{"formula": "BaPO3", "sg": "Fm-3m", "xc": "GW (G0W0 from r²SCAN)", "calculated lowest direct band-gap energy E_dir [eV]": 3.014}
{"formula": "Cu2Al2SeS3", "sg": "No. 5", "xc": "HLE17", "calculated lowest direct band-gap energy E_dir [eV]": 2.570}
{"formula": "Cs2Li3At5", "sg": "C2/m", "case": "+3.6% biaxial strain in the (100) plane, other dimensions held", "xc": "HISS+SOC", "calculated lowest direct band-gap energy E_dir [eV]": 3.056}
{"formula": "HgCl2", "sg": "P3m1", "xc": "optB88-vdW", "calculated lowest direct band-gap energy E_dir [eV]": 1.866, "expt.": "HgCl2 (Pnma): band gap 4.4 eV"}
{"formula": "InGa3P3As", "sg": "No. 38", "case": "uniaxially strained by -0.5% along [001]", "xc": "B1WC", "calculated lowest direct band-gap energy E_dir [eV]": 1.810}
{"formula": "MgHfN2", "sg": "No. 141", "xc": "HSE06 hybrid DFT", "calculated lowest direct band-gap energy E_dir [eV]": 1.795}
{"formula": "MgSnSe3", "sg": "R-3", "xc": "PBEsol+SOC", "remark": "doubtful: the gap is so narrow that the bands may be crossed or inverted", "calculated lowest direct band-gap energy E_dir [eV]": 0.247}
{"formula": "NaY2AgSe4", "sg": "No. 10", "case": "uniaxially strained by -2% along [010]", "xc": "HSE06 hybrid DFT", "calculated lowest direct band-gap energy E_dir [eV]": 2.699, "E_strain [meV/atom]": 2.641, "uniaxial stress σ (positive in tension) [GPa]": -1.705}
{"formula": "β-silicon nitride", "sg": "No. 176", "case": "sheared by +3.38% between the [0001] and [1-100] axes", "xc": "HSE06 hybrid DFT", "calculated lowest direct band-gap energy E_dir [eV]": 6.027, "expt.": "unstrained Si3N4 (Fd-3m): band gap 4.85 eV (powder, soft X-ray emission and absorption)"}
{"formula": "Ba2LaO3F", "sg": "P4/nmm", "xc": "r²SCAN+D3(BJ)", "calculated lowest direct band-gap energy E_dir [eV]": 2.914}
{"formula": "antifluorite dicalcium stannide", "case": "uniaxially strained by -2% along [001]", "xc": "r2SCAN meta-GGA", "calculated lowest direct band-gap energy E_dir [eV]": 0.896, "expt.": "unstrained Ca2Sn (Pnma): band gap 0.9 eV (298 K, from conductivity slope or optical absorption edge, not stated which)"}
{"formula": "CsBeAs", "sg": "P4/nmm", "xc": "DD-RSH-CAM+SOC", "calculated lowest direct band-gap energy E_dir [eV]": 1.282}
{"formula": "CsInW2O8", "sg": "No. 164", "case": "-3% equibiaxial strain in (10-10), other strain components zero", "xc": "HSE06 hybrid DFT", "calculated lowest direct band-gap energy E_dir [eV]": 6.338}
{"formula": "AgCu2SbTe4", "sg": "No. 121", "case": "+1.5% equibiaxial strain in (110), other strain components zero", "xc": "HSE06 hybrid DFT", "remark": "doubtful", "calculated lowest direct band-gap energy E_dir [eV]": 0.277}
{"formula": "silicon disulfide (SiS2)", "sg": "No. 154", "xc": "HISS", "calculated lowest direct band-gap energy E_dir [eV]": 4.226}
{"formula": "Pb3GeO8", "sg": "R-3", "case": "on the lattice of Sn3GeO8", "xc": "HSE06 hybrid DFT", "calculated lowest direct band-gap energy E_dir [eV]": 1.533}